compound, space group, system, functional, remark, result, measured
ScInN2, P4/mmm, -, LDA, -, unit-cell parameter a 3.187 angstrom; lattice constant c 4.560 angstrom; mass density 6.734 g/cm^3; average nearest-neighbor distance 2.253 angstrom; shortest N–X distance (X in the first shell) 2.253 angstrom; longest N–X distance (X = first-shell neighbor) 2.280 angstrom, -
HfSi7C8, Pm, -, PBE, -, directionally averaged hole effective mass (harmonic mean) 1.450 m_0, -
Na6SbBi, P-6m2, -, PET-MAD-S 1.6 (machine-learned potential), -, C44 5.89 GPa, -
MgCr2O4, Cmc21, under uniaxial strain of +1% in the [001] direction, vdW-DF-C09, doubtful, directionally averaged hole effective mass (harmonic mean) 6.223 m_0, -
Nb3CP2, R32, -, PET-OMat-S (machine-learned potential), without LO-TO splitting, ω_max(Γ) 398 cm^-1, -
ScIn2GaO6, R3, under uniaxial strain of -1.6% in the [11-20] direction, MACE-MPA-0+D3(BJ) (machine-learned potential), -, volume 11.8 Å³/atom, -
BaNi2As2, C2/m, ε_biax = -1.6% in the (001) plane, PBEsol, -, electronic DOS in a window of about ±0.2 eV centered on the Fermi energy 0.691 states/eV per atom; E_strained − E_unstrained 4.499 meV/atom; average in-plane stress (tensile positive) -2.312 GPa, -
NaLiClI, R3m, under an applied pressure of 2 GPa, PBE, -, unit-cell parameter a 4.047 angstrom; lattice constant c 19.91 angstrom; mass density 3.393 g/cm^3; average nearest-neighbor distance 2.774 angstrom; shortest Cl–X distance (X in the first shell) 2.721 angstrom; longest Cl–X distance (X = first-shell neighbor) 2.789 angstrom, -
TaTi2N3, R32, -, PET-OMat-S (machine-learned potential), without LO-TO splitting, ω_max(Γ) 592 cm^-1, -
CoNiSi4, P4/nmm, +1.8% shear strain between [001] and [100], PET-OMat-S (machine-learned potential), -, E_strained − E_unstrained 0.800 meV/atom; τ 1.145 GPa, -
YSc3InN5, R3m, -, SevenNet-0 (machine-learned potential), -, C44 80.43 GPa, -
MoSn3S8, R-3m, ε_biax = +1.2% in the (0001) plane, PET-MAD-S 1.6 (machine-learned potential), -, E_strained − E_unstrained 1.668 meV/atom; average in-plane stress (tensile positive) 0.926 GPa, -
ZrGeO4, Pmn21, ε_biax = -1.5% in the (100) plane, r2SCAN, -, longest Zr–X distance (X = first-shell neighbor) 2.114 angstrom; lattice strain perpendicular to the (100) planes 1.155 %, -
NbTa2Ge2Si4, C2, -, PBE, -, electronic DOS in a window of about ±0.2 eV centered on the Fermi energy 0.365 states/eV per atom, -
YAlN2, P4/mmm, -, PET-MAD-S 1.6 (machine-learned potential), -, volume 12.1 Å³/atom, -
SnS2, -, isolated sheet, PBEsol+D3, -, mean 2D Young's modulus 73.49 N/m, -
bcc Fe, -, -, PBEsol, -, volume 10.9 Å³/atom, "volume 11.78 Å³/atom (298 K, diffraction)"
NaMgAs, P4/nmm, -, revPBE, -, calculated E_g (direct) 0.913 eV, -
Sr3Ni3SbAs2, I41md, -, PBE, -, maximum local spin moment 0.000 μ_B, -
Fe3C, Pnma, -0.8% biaxial strain in the (001) plane, revPBE, -, electronic DOS in a window of about ±0.4 eV centered on the Fermi energy 0.807 states/eV per atom; spin polarization around the Fermi energy -15.18 %; maximum local spin moment 1.958 μ_B, -
ordered GaSe0.5S0.5, P63mc, -, PBE+D3(BJ), -, effective mass of electrons 0.16 m_0, -
FeCo2Ni, P4/mmm, -, r2SCAN, -, ΔE_f -0.07 eV/atom, -
Li2BiCl5, I4/m, -, AM05, doubtful, effective mass of electrons 0.31 m_0, -
Ti2CTe2, I4/mmm, -, rev-vdW-DF2, -, electronic DOS in a window of about ±0.2 eV centered on the Fermi energy 0.939 states/eV per atom, -